Simulation summary

## Pb4GeTe5 (I4), (110) surface, 14.2 Å film
HISS results
theoretical band gap: 1.71 eV

## Ga2Al (P4/mmm), Cd substituting for Ga, 1 in 36
PBEsol results
near-Fermi-level density of states (DOS, window half-width ≈ 0.4 eV): 0.386 states/eV per atom

## inverse trirutile Cr2TeO6, (0 0 1) slab, 9.1 Å film
r2SCAN+rVV10 results
ionization energy: 7.13 eV

## Sr4SnP (P4/mmm), (101) surface, 4.4 Å film
SevenNet-0 (machine-learned potential) results
surface energy γ: 0.30 J m⁻²

## rhombohedral Cr3Fe (R-3m)
MEAM (force field) results
atomic volume: 11.9 Å^3/atom

## hexagonal CaNi6As4 (P-6m2)
r²SCAN results
near-Fermi-level density of states (DOS, window half-width ≈ 0.4 eV): 0.568 states/eV per atom

## tetragonal Au2Cu2SnBi (I4mm), point defect Ni_Au (next to 1 Au, 4 Bi, 4 Cu and 1 Sn), 1 in 10
HSE12s results
near-Fermi-level density of states (DOS, window half-width ≈ 0.4 eV): 0.285 states/eV per atom

## orthorhombic K2TlPO4 (Imm2)
PBEsol results
θD from elastic constants: 240.0 K

## monoclinic SrCuMnSe3 (P21/m)
PBEsol results
formation energy per atom: -0.84 eV/atom

## tetragonal BaNb4O6 (P4/mmm), point defect Sn_Nb (5-fold site), 1 in 16
r²SCAN results
energy of substitution: 3.50 eV

## palmierite-type Ba3Nb2O8, point defect Hf_Ba (4-fold site), 1 in 6
HSE06 results
theoretical width of the largest electronic gap close to EF: 3.395 eV
theoretical E_gap (HOMO-LUMO): 0.647 eV
M_tot per cell: 1.998 Bohr magnetons
highest spin moment of any atom: 1.315 Bohr magnetons

## CuAu-ordered CuInS2
r2SCAN+D3(BJ) results
formation energy per atom: -0.69 eV/atom
observed: CuInS2 (I-42d): formation enthalpy = -221.7 kJ/mol

## In3GaAl4Sb8 (Pm)
HSE06 results
theoretical band gap: 0.94 eV

## tetragonal Y5Ir4In (P4/mmm), point defect Va_Y (q = 0) (4-fold site), 40-atom cell
r²SCAN results
avg. 1NN radial relaxation around the defect (+ outward, − inward): 0.066 Å
maximum host-atom displacement: 0.195 Å

## orthorhombic Ta3MoRh2Co2 (Fmm2)
GAM results
formation energy per atom: -0.10 eV/atom

## monoclinic Sc4AsTe4 (C2/m), point defect Va_Te (q = 0) (4-fold site), 27-atom cell, from the pure elements
rev-vdW-DF2 results
remark: doubtful: it includes the strain energy of another functional's geometry
formation energy: 3.31 eV